First-principles data

At the r2SCAN level, hexagonal Fr₃OI (P6₃/mmc, #194) shows a cell volume per atom of 43.7 Å^3/atom.

At the rev-vdW-DF2 level, Sn3Ge8Pb (P3m1) shows a cell volume per atom of 28.9 Å^3/atom.

According to TPSS, orthorhombic ordered Ti₀.₅Hf₀.₅Si (Pmc2₁, #26) has a cell volume per atom of 15.8 Å^3/atom.

According to PBEsol, Mg3HgTe4 (P-43m) (at 8 GPa) has a cell volume per atom of 28.8 Å^3/atom.

According to MACE-MPA-0 (machine-learned potential), CrNi4 (I4/m) has a cell volume per atom of 11.1 Å^3/atom.

At the PET-OMat-S (machine-learned potential) level, tetragonal LaOsSi₃ (I4mm, #107) (-1% (001) biaxial strain) shows a cell volume per atom of 18.2 Å^3/atom.

At the PBEsol level, tetragonal CaZnSi₂N₄ (I4̄, #82) shows a cell volume per atom of 11.2 Å^3/atom.

At the SevenNet-0 (machine-learned potential) level, orthorhombic BaSrCaF₆ (Imm2, #44) shows a cell volume per atom of 17.1 Å^3/atom.

According to PET-MAD-S 1.6 (machine-learned potential), monoclinic Cs₂Rb₃LiF₆ (C2, #5) has a cell volume per atom of 22.6 Å^3/atom.

At the r2SCAN level, tetragonal ReAlSi (P4/nmm, #129) shows a cell volume per atom of 13.5 Å^3/atom.

At the vdW-DF-cx level, cubic Sr₂AuCu (Fm3̄m, #225) shows a cell volume per atom of 26.0 Å^3/atom.

According to r2SCAN, Ti3CoPt2Ge3 (R32) has a cell volume per atom of 14.7 Å^3/atom.

At the r2SCAN level, delafossite CuInO₂ (under uniaxial strain of -0.5% in the [0001] direction) shows a cell volume per atom of 13.7 Å^3/atom. In experiments on unstrained CuInO2 (R-3m), the volume is 13.60 Å³/atom (diffraction).

At the LDA level, MoAs2 (C2/m) shows a cell volume per atom of 16.3 Å^3/atom. Measurements on MoAs2 (C2) find a volume of 16.77 Å³/atom (diffraction).

According to optPBE-vdW, orthorhombic ordered In₀.₈Ga₀.₂As₀.₂Sb₀.₈ (Imm2, #44) (+2.4% (001) biaxial strain) has a cell volume per atom of 35.0 Å^3/atom.

According to PBEsol, delafossite LaCuO₂ has a cell volume per atom of 17.7 Å^3/atom. As measured, LaCuO2 (R-3m) has a volume of 18.10 Å³/atom (diffraction).

According to GFN1-xTB (tight binding), monoclinic ordered Ga₀.₅Al₀.₅P₀.₂₅As₀.₇₅ (Cm, #8) has a cell volume per atom of 22.5 Å^3/atom.

According to r2SCAN0, rhombohedral YZnAsO (R3̄m, #166) has a cell volume per atom of 17.3 Å^3/atom.

According to PBEsol, BaPtSn3 (I4mm) has a cell volume per atom of 26.4 Å^3/atom.

At the PBEsol level, monoclinic MgB₂SeS₃ (Cm, #8) shows a cell volume per atom of 17.5 Å^3/atom.

At the HSE12s level, orthorhombic Mn₂Fe₃ (Fmmm, #69) (6 GPa) (remark: doubtful) shows a cell volume per atom of 14.4 Å^3/atom.

At the PBEsol+D3 level, orthorhombic K₅H₄F (Immm, #71) shows a cell volume per atom of 20.7 Å^3/atom.

According to PET-OMat-S (machine-learned potential), tetragonal MgGa₂Te₄ (P4̄2m, #111) has a cell volume per atom of 33.3 Å^3/atom.

At the HSE06 level, rhombohedral CaAuZn₂ (R3m, #160) shows a cell volume per atom of 22.0 Å^3/atom.

At the HSE06 level, orthorhombic Ba₆NaCd₂In₃ (Immm, #71) (-1% (010) biaxial strain) shows a cell volume per atom of 39.5 Å^3/atom.

At the HISS level, In4Ga2P3Sb3 (Pmm2) shows a cell volume per atom of 27.5 Å^3/atom.

According to PET-OMat-S (machine-learned potential), orthorhombic La₃Y₃Al₂C₂ (Fmmm, #69) has a cell volume per atom of 25.7 Å^3/atom.

According to rVV10, tetragonal ZrAg₄ (I4/m, #87) has a cell volume per atom of 18.8 Å^3/atom.

At the HSE06 level, stannite Cu2CdSiTe4 (I-42m) shows a cell volume per atom of 28.3 Å^3/atom.

At the PET-OMat-S (machine-learned potential) level, InAl2N3 (P-3m1) shows a cell volume per atom of 9.9 Å^3/atom.

At the r2SCAN-L level, orthorhombic V₃Cr₂ (Fmmm, #69) shows a cell volume per atom of 12.4 Å^3/atom.

According to r2SCAN, triclinic ZnGa₂STe₂Se (P1, #1) has a cell volume per atom of 26.8 Å^3/atom.